First-principles data

formula & symmetry & system & functional & remark & result & experiment \\
\hline
In2AlAs2Sb & Imm2 & - & PET-OMAD-S (machine-learned potential) & - & atomic volume 28.4 Å³/atom & - \\
rutile ZnF$_{2}$ & P4$_{2}$/mnm & - & PBE & - & stiffness matrix element C44 32.25 GPa; Poisson's ratio (Hill) 0.344; longitudinal sound velocity v$_{l}$ (polycrystalline) 5.550 km s⁻¹; transverse wave speed c$_{T}$ in a polycrystalline solid 2.710 km s⁻¹; Debye temperature Θ$_{D}$ from the average sound velocity 393.2 K & C44 = 39.5 GPa, Poisson's ratio = 0.334 (rutile, 296 K, Hill average from single-crystal elastic constants, ultrasonic pulse), longitudinal speed of sound = 5.643 km/s (rutile, 296 K, isotropic Hill average from single-crystal elastic constants, ultrasonic pulse), transverse speed of sound = 2.818 km/s (rutile, 298 K, Hill average of single-crystal constants, ultrasonic pulse), Debye temperature = 294 K (rutile, from Moessbauer effect, Zn-67 Moessbauer) \\
FePtNi$_{6}$ intermetallic & P4/mmm & (110) biaxial strain, ε = -0.5% & PBEsol & - & cell length a 3.547 Å; c lattice constant 7.037 Å; ρ 11.31 g/cc; average nearest-neighbour interatomic distance 2.458 Å; shortest center-to-vertex distance in the Ni coordination polyhedron 2.444 Å; distance from nickel to the furthest atom in its first coordination sphere 2.553 Å & - \\
LaCN & C2/m & - & PBEsol & doubtful: the cell isn't fully relaxed; without LO-TO splitting & highest Γ-point phonon frequency 1736 cm⁻¹ & - \\